| Crystal | Symmetry | Case | Theory | Remark | Result | experimental value |
|---|---|---|---|---|---|---|
| orthorhombic SnHgSeTe | Pmm2 | - | DFT (r2SCAN) | - | N(E) within ~0.2 eV of EF 0.185 states/eV per atom; Fermi-surface average of vF 7.174 10⁵ m/s | - |
| FeB-type TiSi | Pnma | +2% uniaxial strain along [001], other dimensions held | DFT (r2SCAN) | - | N(E) within ~0.2 eV of EF 0.293 states/eV per atom; strain energy Es 5.462 meV atom⁻¹; stress along the uniaxial loading direction (positive for tension) 6.054 GPa | - |
| Pb2SnSe3 | P-3m1 | - | SevenNet-0 (machine-learned potential) | - | enthalpy of formation -0.5 eV atom⁻¹ | - |
| Mg2Cd4SeTe5 | Pmm2 | - | DFT-PBEsol | - | enthalpy of formation -0.5 eV atom⁻¹ | - |
| trigonal ZrNbSe4 | P-3m1 | - | PBE+D3(BJ) | - | calculated electronic band gap 0.0 eV | - |
| monoclinic Ba2HgO3 | C2/c | - | DFT-PBEsol | doubtful | hole effective mass (harmonic mean over directions) 2.077 m₀ | - |
| hexagonal CaPd5 | P6/mmm | - | DFT-PBE | - | N(E) within ~0.2 eV of EF 0.935 states/eV per atom; Voigt–Reuss–Hill shear modulus 50.75 GPa; Hill Young's modulus EH 132.9 GPa; elastic constant C11 173.6 GPa; elastic constant C12 80.36 GPa; elastic constant C13 79.88 GPa | - |
| body-centered cubic vanadium | - | - | DFT (r2SCAN) | - | volume per atom 13 Å^3/atom | volume = 13.85 Å³/atom (300 K, diffraction) |
| monoclinic MgCdZnO3 | Cm | - | HSE06@PBE | - | calculated electronic band gap 2.3 eV | - |
| rhombohedral Sn4P3 (tetratin triphosphide) | R-3m | +1.5% [11-20] uniaxial strain | rev-vdW-DF2 | - | volume per atom 25 Å^3/atom | - |
| tetragonal Ni6CdAlC2 | P4/mmm | - | MACE-MPA-0 (machine-learned potential) | - | lowest zone-center optical phonon frequency (negative if imaginary) 59.92 cm-1 | - |
| 2H-barium manganite | P6_3/mmc | moments aligned ferromagnetically | WC | - | total magnetic moment per atom 0.6 μ_B/atom | - |
| Ba2FeAl2O6 | C2/m | - | PBE+U | - | largest local spin magnetic moment μ_spin 3.760 μB | - |
| orthorhombic Au2Ag3In3 | Pmm2 | -4.5% [100] uniaxial strain | MACE-MPA-0 (machine-learned potential) | - | volume per atom 20 Å^3/atom | - |
| tetragonal SrTiO3 | I4/mcm | - | DFT (r2SCAN) | - | volume per atom 12 Å^3/atom | volume = 11.84 Å³/atom (diffraction) |
| B2 CoGa | - | +1.6% [111] uniaxial strain | PET-MAD-S 1.6 (machine-learned potential) | without LO-TO splitting | highest Γ-point phonon frequency 248 cm-1 | - |